[HSE06 hybrid DFT] Ag₂HgGeTe₄ [I4̄, no. 82]: calculated E_gap = 0.6 eV
[r2SCANh] TlAgSe [P4/nmm, no. 129]: calculated smallest direct band-gap energy Eg,dir = 1.49 eV, D_calc = 8.36 g/cm³; vs measured: TlAgSe (TiNiSi type, Pnma): density 8.93 g/cm³ (X-ray diffraction)
[HSE06 hybrid DFT] NaBa₄TlBi₄ [I222, no. 23]: calculated smallest direct band-gap energy Eg,dir = 0.55 eV
[DFT (PBE)] Ca₂TaN₃ [Cc, no. 9]: ΔHf = -1.2 eV/atom
[r2SCAN+rVV10] Ba2Ge [P-62m]: mean atomic volume = 38 A^3/atom; vs measured: Ba2Ge (Pnma): volume 38.42 Å³/atom (diffraction)
[r2SCAN+rVV10] RbTlCl₂ [Fm3̄m, no. 225]: D_calc = 5.30 g/cm³, ΔE vs. competing phases = 5 meV atom⁻¹, cohesive energy of the solid = 3.20 eV/atom
[r2SCAN meta-GGA] GdNb3WC5 [R3m]: mean atomic volume = 12 A^3/atom
[DFT (PBE)] ordered Ta₀.₅Nb₀.₅B [Pmc2₁, no. 26]: calculated E_gap = 0.0 eV